{"compound": "NbMoS₄", "space_group": "P6̄m2, hexagonal", "system": "under biaxial strain of +2.4% in the (0001) plane", "method": "LDA", "calculated E_gap [eV]": 0.00}
{"compound": "3R-gallium(II) selenide", "system": "under biaxial strain of -1% in the (0001) plane", "method": "PBEsol", "calculated E_gap [eV]": 0.91, "experiment": "unstrained GaSe (R3m): band gap = 2.0 eV"}
{"compound": "indium(III) nitride", "space_group": "P6₃/mmc, hexagonal", "method": "PBE0", "calculated E_gap [eV]": 0.58, "experiment": "InN (P63mc): band gap = 0.7 eV (photoluminescence)"}
{"compound": "SnAuMgAg", "space_group": "F4̄3m, cubic", "system": "external pressure of 4.5 GPa", "method": "PBEsol", "calculated E_gap [eV]": 0.00}
{"compound": "In₂GeSiO₇", "space_group": "Cm, monoclinic", "system": "under biaxial strain of -1.6% in the (100) plane", "method": "HSE06@PBE", "calculated E_gap [eV]": 4.32}
{"compound": "GeSiO₄", "space_group": "P6̄m2, hexagonal", "method": "LAK", "calculated E_gap [eV]": 4.94}
{"compound": "BiSbSe₃", "space_group": "C2/m, monoclinic", "method": "r2SCAN+D3(BJ)", "calculated E_gap [eV]": 0.27}
{"compound": "ScGa₃O₆", "space_group": "Cm, monoclinic", "system": "at the lattice parameters of Ga₃AlO₆", "method": "PBE", "calculated E_gap [eV]": 3.12}
{"compound": "SnGeO4", "space_group": "I41md", "system": "+3% biaxial strain in the (001) plane", "method": "PBE0", "calculated E_gap [eV]": 3.40}
{"compound": "w-boron monoarsenide", "system": "under biaxial strain of +1.2% in the (0001) plane", "method": "r2SCAN", "calculated E_gap [eV]": 1.27, "experiment": "unstrained BAs (zincblende, F-43m): band gap = 1.83 eV (single crystal, UV-Vis transmission)"}
{"compound": "cesium thallium trichloride", "space_group": "Fm3̄m, cubic", "system": "under uniaxial strain of +2% in the [110] direction, other dimensions fixed", "method": "r2SCAN", "calculated E_gap [eV]": 1.27, "experiment": "unstrained CsTlCl3 (double perovskite): band gap = 2.5 eV (indirect)"}
{"compound": "GeSi₂N₄", "space_group": "Imma, orthorhombic", "system": "[010], [001] shear strain component = +2.25%", "method": "HSE06@PBE", "calculated E_gap [eV]": 3.11}
{"compound": "Au₃Li", "space_group": "I4/mmm, tetragonal", "system": "under biaxial strain of +2.25% in the (001) plane", "method": "PBE+D3(BJ)+SOC", "calculated E_gap [eV]": 0.00}
{"compound": "strontium orthovanadate", "space_group": "R3̄m, rhombohedral", "system": "under uniaxial strain of +2.4% in the [0001] direction, other dimensions fixed", "method": "PBEsol", "calculated E_gap [eV]": 3.58, "experiment": "unstrained Sr3V2O8 (rhombohedral, R-3m): optical gap = 3.85 eV (fundamental absorption boundary, optical absorption)"}
{"compound": "LaBiAl2O6", "space_group": "I-42m", "method": "PBEsol", "calculated E_gap [eV]": 2.43}
{"compound": "Pb₄MgSe₃Te₂", "space_group": "Cm, monoclinic", "system": "[100], [010] shear strain component = +1.5%", "method": "LDA", "calculated E_gap [eV]": 0.74}
{"compound": "MoCrC₂", "space_group": "R3̄m, rhombohedral", "method": "PBE", "calculated E_gap [eV]": 0.00}
{"compound": "copper chromium disulfide", "space_group": "R3m, rhombohedral", "method": "revPBE", "calculated E_gap [eV]": 0.39, "experiment": "CuCrS2 (R3m): band gap = 0.83 eV (nanostructure, UV-vis-NIR absorption)"}
{"compound": "ZrTiO₄", "space_group": "Pc, monoclinic", "method": "r2SCANh", "calculated E_gap [eV]": 4.19, "experiment": "ZrTiO4 (alloy, Pbcn): band gap = 3.65 eV (diffuse reflectance at room temperature)"}
{"compound": "MoWS₂Se₂", "space_group": "P3m1, trigonal", "system": "under biaxial strain of +3% in the (0001) plane", "method": "optB88-vdW", "calculated E_gap [eV]": 0.45, "experiment": "MoWS2Se2 (alloy, P63/mmc): optical gap = 1.74 eV (nanostructure, UV-Vis absorbance)"}
{"compound": "antimony(III) iodide", "space_group": "P6₃, hexagonal", "system": "under uniaxial strain of -3.6% in the [112̄0] direction, other dimensions fixed", "method": "rev-vdW-DF2", "calculated E_gap [eV]": 1.09, "experiment": "unstrained SbI3 (R-3): band gap = 2.2 eV"}
{"compound": "AlGaHgO₄", "space_group": "R3m, rhombohedral", "system": "[112̄0], [0001] shear strain component = +4.5%", "method": "PBEsol", "remark": "doubtful: the cells may differ in a second way, such as a distortion that only some of them made, so their differences needn't come from the stated change", "calculated E_gap [eV]": 0.88}
{"compound": "KLiNb2O6", "space_group": "R3", "method": "PBEsol", "calculated E_gap [eV]": 2.75}
{"compound": "Cs3BrI2", "space_group": "I4/mmm", "method": "B3LYP", "calculated E_gap [eV]": 5.34}